| Formula | Symmetry | Case | Functional | Remark | Result | measured |
|---|---|---|---|---|---|---|
| PtTe | #166 | (0001) biaxial strain, ε∥ = +1% | MS2 | - | density of states within about 0.4 eV of the Fermi level 0.437 states/eV per atom | - |
| As₂Nb₅V | #115 | - | HSE06 | - | computed band gap 0.00 eV | - |
| PdF4 | I41md | (100) surface, 9.9 Å film | PBEsol | - | surface energy 0.65 J/m² | - |
| HfN₃TiZr | #156 | - | r2SCAN | - | density of states within about 0.4 eV of the Fermi level 0.345 states/eV per atom | - |
| CSi₃ | #12 | - | revPBE | - | density of states within about 0.4 eV of the Fermi level 0.124 states/eV per atom | - |
| NbPdS₆Ta | #8 | - | PBE+D3(BJ) | - | lattice constant a 11.56 Å; lattice constant b 3.240 Å; lattice constant c 9.820 Å; density 5.696 g/cm³; mean distance to the nearest neighbour 2.399 Å; β of the conventional cell 114.8 ° | - |
| NbBiCl | P3m1 | sheet, 4 layers | PBE | doubtful: the differences between the cells may be largely numerical noise or rounding | density of states within about 0.2 eV of the Fermi level 0.560 states/eV per atom | - |
| α-Ga2O3 | R-3c | - | PBEsol | - | formation energy -1.96 eV per atom | Ga2O3 (C2/m): formation enthalpy -1080 kJ/mol, or -2.24 eV/atom (298 K) |
| CsCl-type AlRu(110) | - | 8.5 Å thick | r2SCAN | - | density of states within about 0.2 eV of the Fermi level 0.821 states/eV per atom | - |
| SnGeSi | P3m1 | neutral Si-on-Sn antisite (next to 1 Ge and 3 Si), 24-atom cell | PBEsol | - | mean outward shift of the defect site's first shell of neighbours -0.158 Å; largest shift of a host atom 0.175 Å | - |
| stannic fluoride | #139 | free-standing 2D crystal, 2 monolayers | r²SCAN+D3(BJ) | - | cleavage energy 0.49 J/m² | - |
| MoSSe | P-3m1 | sheet, 2 layers | PBE+D3(BJ) | - | mean distance to the nearest neighbour 2.446 Å; height between the outermost atoms 9.407 Å; mean spacing of the layers 6.103 Å | - |
| N₇Nb₆Ta | #187 | - | SevenNet-l3i5 (machine-learned potential) | - | shear modulus (Hill average) 183.0 GPa; Young's modulus (Hill average) 464.9 GPa; elastic constant C11 545.8 GPa; elastic constant C12 250.3 GPa; elastic constant C13 155.1 GPa; elastic constant C33 841.9 GPa | - |
| Ge2SiN4 | P21/m | (010) surface, 6.0 Å film | PBEsol | - | surface energy 2.28 J/m² | - |
| FeNi₄Pt₂(112̄0) | #166 | 5.3 Å thick | SevenNet-l3i5 (machine-learned potential) | - | surface energy 1.91 J/m² | - |
| Sn2SiGe3N8 | Pm | - | PET-MAD-S 1.6 (machine-learned potential) | - | longitudinal speed of sound in a polycrystal 6.293 km/s; transverse speed of sound in a polycrystal 3.410 km/s; elastic Debye temperature 479.6 K | - |
| zinc-blende GeSi(110) | #216 | H-capped slab of thickness 5.9 Å | LDA | - | ionization potential 4.75 eV | - |
| ditantalum pentoxide(010) | #65 | 19.7 Å thick | PBE | - | electron affinity 4.63 eV | Ta2O5 (phase not stated): electron affinity 3.3 eV |
| delafossite CuO₂Rh(112̄0) | - | 7.7 Å thick | PW91 | - | work function 4.44 eV | - |
| Ge₃SiSn₂(112̄0) | #156 | H-capped slab of thickness 4.2 Å | r2SCAN | - | ionization potential 5.08 eV | - |
| 2H-tantalum disulphide | - | - | PBE+D3(BJ) | - | density of states within about 0.2 eV of the Fermi level 0.746 states/eV per atom | - |
| C₄SnZr₃ | #215 | - | PBE | - | bulk modulus 134 GPa | - |
| C54 TiSi2 | Fddd | - | PBEsol | - | lattice constant a 4.764 Å; lattice constant b 8.180 Å; lattice constant c 8.523 Å; density 4.161 g/cm³; mean distance to the nearest neighbour 2.528 Å; shortest distance between two atoms 2.521 Å | a = 4.8, b = 8.27, c = 8.55 Å (quoted from Rosenkranz and Frommeyer, on the paper's own axes), density 4.15 g/cm³ (orthorhombic, theoretical density) |
| Ba2GeSe2S2 | P21/m | - | HSE06@PBE | - | computed band gap 2.71 eV | - |